Formula  Symmetry  Case  Theory  Computed energy band gap [eV]  expt.
perovskite LaScO3  -  ε_biax = +0.8% in the (001) plane  GW (G0W0@HSE06)  6.78  unstrained LaScO3 (Pnma): band gap 6.0 eV (onset of optical conductivity)
monoclinic Te3SeO8  C2, no. 5  -  HSE06  4.13  -
rhombohedral intermetallic Ta2TiNb3  R-3m, no. 166  -  mBEEF  0.00  -
Ca2MgPAs  Cmc21  -  HSE06  2.06  -